Simulation summary

Within r²SCAN, YMgIn (P-62m, No. 189) is found to have a mean Bader effective charge QB of Y of 1.51 e, a mean Bader effective charge QB of Mg of 1.35 e and a mean Bader effective charge QB of In of -2.86 e.

CuAu8Si2 (Immm) was studied in r²SCAN, where its R(450 nm) equals 61 %, its R(550 nm) equals 67 %, its R(633 nm) equals 69 % and its R(650 nm) equals 69 %.

Within r²SCAN, Zr4Ru7Ge6 (Im-3m) is found to have a R(450 nm) of 51 %, a R(550 nm) of 61 %, a R(633 nm) of 59 % and a R(650 nm) of 58 %.

Within r2SCAN+rVV10, AlSbSe4 (C2/m, No. 12) is found to have a mean Bader atomic volume of aluminum of 5.5 Å^3, a mean Bader atomic volume of antimony of 17.6 Å^3 and a mean Bader atomic volume of selenium of 31.0 Å^3.

La3Co2Ge4 (C2/m, No. 12) was studied in r²SCAN, where its Drude plasma energy ħΩ_p equals 2.01 eV, its RMS Fermi velocity equals 2.48 ×10⁵ m/s, its ρλ equals 33.0 ×10⁻¹⁶ Ω m², its minimum plasma energy ħω_p equals 1.61 eV, its maximum plasma frequency equals 2.23 eV and its ρ0λ along the best axis equals 27.7 ×10⁻¹⁶ Ω m².

Ba3In2O5Se (P4/mmm, No. 123) was studied in r²SCAN, where its band-gap shift per unit pressure equals 97.3 meV/GPa, its calculated V(dE_g/dV) equals -7.37 eV, its calculated V(∂Eg^dir/∂V) equals -7.37 eV and its inverse volume compressibility equals 75.8 GPa.

Within r2SCAN+U, BaCo2(PO4)2 (P2_1/c, No. 14) is found to have a Co quadrupolar coupling constant CQ (absolute value) of 62.2 MHz, a highest Co NQR frequency of 13.3 MHz, a Vzz(P) of 1.84 ×10²¹ V/m² and an asymmetry parameter of the electric field gradient at P of 0.90.

Within r²SCAN, TiFe2Pt8 (C2/m, No. 12) is found to have a 44 component of the elastic stiffness tensor in Voigt notation of 106 GPa, a 55 component of the elastic stiffness tensor in Voigt notation of 54.0 GPa, a 66 component of the elastic stiffness tensor in Voigt notation of 115 GPa, a 15 component of the elastic stiffness tensor in Voigt notation of -10.2 GPa, a 25 component of the elastic stiffness tensor in Voigt notation of 7.8 GPa and a 35 component of the elastic stiffness tensor in Voigt notation of 14.2 GPa.

Within HSE, Li7Co5O12 (P-1, No. 2) is found to have a calculated band gap Eg of 2.46 eV.

Within r²SCAN, La6AlSi2 (Immm) is found to have a nearest-neighbour Si–Si distance of 2.37 angstrom, a NN La–Si separation of 3.08 angstrom and a NN La–Al separation of 3.26 angstrom.

VWCr2 (P4/mmm) was studied in r²SCAN, where its Vzz(Cr) equals -0.91 ×10²¹ V/m², its asymmetry parameter of the electric field gradient at Cr equals 0.78, its Cr quadrupolar coupling constant CQ (absolute value) equals 3.29 MHz and its highest Cr NQR frequency equals 1.80 MHz.

Hf4N3 (R3m, No. 160) was studied in r²SCAN, where its N(EF) including spin-orbit coupling equals 0.38 per eV per atom and its SOC-corrected cohesive energy equals 7.14 eV atom⁻¹.

Within r²SCAN, NaGdFeH6 (F-43m) is found to have an effective density of states at the valence band edge at 300 K of 7.6e+21 cm⁻³, an energy separation to the next valence band of the same spin of 0.00 eV and an absolute VBM↑–VBM↓ separation of 0.06 eV.

Within r²SCAN, La5Ru2Ge (I4/mcm, No. 140) is found to have an unscreened intraband plasma energy of 2.34 eV, a smallest principal Drude plasma energy ħω_p of 2.22 eV, a ħω of the lowest plasmon of 11.30 eV, a solar absorptance αs (opaque) of 40 %, a fraction of daylight transmitted by a 10-nm-thick film of 17 % and a width of the energy range where the principal components of Re ε differ in sign of 0.00 eV.

LaZrNi2P2 (P-3m1) was studied in r²SCAN, where its DOS(EF) equals 0.65 per eV per atom.

alpha-strontium monouranate was studied in r²SCAN, where its ΔE(VB1–VB2) equals 0.16 eV.

barium titanium oxide (BaTiO3) (C2/m, No. 12) was studied in r2SCAN shifted to the HSE06 gap, where its RI (long-wavelength limit) equals 1.93, its high-frequency relative permittivity equals 3.71, its index of refraction n for 589 nm light equals 1.96, its optical anisotropy Δn in the long-wavelength limit equals 0.116, its Δn(589 nm) equals 0.124 and its Abbe's number equals 34. Experimentally, BaTiO3 (P4mm) has a refractive index of 2.365 (at 546 nm), an electronic permittivity of 5.8 (from n squared) and a size of the birefringence of 0.064 (single crystal, at 600 nm).

TlCuZrS3 (Cmcm, No. 63) was studied in r²SCAN, where its Vzz(Tl) equals -4.86 ×10²¹ V/m², its asymmetry parameter of the electric field gradient at Tl equals 0.13, its Vzz(Cu) equals 0.50 ×10²¹ V/m², its asymmetry parameter of the electric field gradient at Cu equals 0.16, its Cu quadrupolar coupling constant CQ (absolute value) equals 2.65 MHz and its highest Cu NQR frequency equals 1.33 MHz.

Within r2SCAN+rVV10, C5H11CuN3O3 (P-1, No. 2) is found to have a V/N of 8.3 Å³ per atom. In experiments on C5H11CuN3O3 (P-1), the volume is 9.16 Å³/atom (298 K, diffraction).

Within r²SCAN, YbOsF6 (Fm-3m) is found to have a mean Bader atomic volume of ytterbium of 13.4 Å^3, a mean Bader atomic volume of osmium of 13.3 Å^3 and a mean Bader atomic volume of fluorine of 16.3 Å^3.

Within r²SCAN, Ba2ZnPaO6 (Fm-3m) is found to have a NN Zn–O separation of 2.08 angstrom, a NN Pa–O separation of 2.14 angstrom and a NN Ba–O separation of 2.98 angstrom.

Within r²SCAN, Ti8PdAu3 (P4/mmm, No. 123) is found to have a Drude plasma energy ħΩ_p of 3.51 eV, an RMS Fermi velocity of 3.79 ×10⁵ m/s, a ρλ of 17.1 ×10⁻¹⁶ Ω m², a minimum plasma energy ħω_p of 2.78 eV, a maximum plasma frequency of 3.81 eV and a ρ0λ along the best axis of 14.3 ×10⁻¹⁶ Ω m².

Na3InCl6 (P-31c, No. 163) was studied in r2SCAN+rVV10, where its in-plane electron effective mass m*ab equals 0.90 m₀ and its electron mass parallel to the c-axis equals 0.70 m₀.

Within r²SCAN, Ta2MoSi6 (C222, No. 21) is found to have an imaginary part of the dielectric constant due to interband transitions at 0.5 eV of 38, an imaginary part of the dielectric constant due to interband transitions at 0.75 eV of 27, an imaginary part of the dielectric constant due to interband transitions at 1 eV of 14, an imaginary part of the dielectric constant due to interband transitions at 1.25 eV of 9.9, an imaginary part of the dielectric constant due to interband transitions at 1.5 eV of 12 and an imaginary part of the dielectric constant due to interband transitions at 2 eV of 22.